Calculated properties

We ran AM05 on rock salt NiO and found that its elastic constant C33 is 381 GPa, its elastic constant C44 is 50.4 GPa and its elastic constant C66 is 50.4 GPa. Measurements on NiO (Fm-3m) find a C44 of 109.5 GPa (single crystal, 300 K, smoothed values from one set of single-crystal measurements). We ran HSEsol on zinc blende CdTe and found that its elastic constant C33 is 56.8 GPa, its elastic constant C44 is 21.8 GPa and its elastic constant C66 is 21.8 GPa. Experimentally, it has a C44 of 20.95 GPa (zincblende, 77 K).